First-principles data

Within r2SCAN meta-GGA, CaLaNi<sub>2</sub>Si<sub>4</sub> (Amm2) is found to have a computed E<sub>gap</sub> of 0.00 eV.
Within HSE06 hybrid DFT, Cs<sub>2</sub>MnSnCl<sub>6</sub> (Fm-3m) is found to have a computed E<sub>gap</sub> of 3.38 eV.
C15H15NO6S (P-1) was studied in HSE06 hybrid DFT, where its computed E<sub>gap</sub> equals 3.41 eV.
Within r2SCAN meta-GGA, Ca2ZnIn5 (I4/mmm) is found to have a computed E<sub>gap</sub> of 0.00 eV.
Within HSE06 hybrid DFT, Mg<sub>4</sub>Au<sub>5</sub>Bi (P4/mmm) is found to have a computed E<sub>gap</sub> of 0.00 eV.
TaIrZn<sub>2</sub> (Pmmn) was studied in r2SCAN meta-GGA, where its computed E<sub>gap</sub> equals 0.00 eV.
Sr2CuFeO6 (Fm-3m) was studied in HSE06 hybrid DFT, where its computed E<sub>gap</sub> equals 0.09 eV.
montroydite (HgO) was studied in HSE06 hybrid DFT, where its computed E<sub>gap</sub> equals 2.39 eV. In experiments on it, the band gap is 2.2 eV (at an unstated temperature).
Within r2SCAN meta-GGA, Li<sub>6</sub>Ru<sub>2</sub>O<sub>7</sub> (P-1) is found to have a computed E<sub>gap</sub> of 0.05 eV.
Within HSE06 hybrid DFT, EuIrGeH (P4/nmm) is found to have a computed E<sub>gap</sub> of 0.00 eV.
Within r2SCAN meta-GGA, RhPt (R-3m) is found to have a computed E<sub>gap</sub> of 0.00 eV.
Within HSE06 hybrid DFT, NaLi₂CeCl₆ (R3) is found to have a computed E<sub>gap</sub> of 4.85 eV.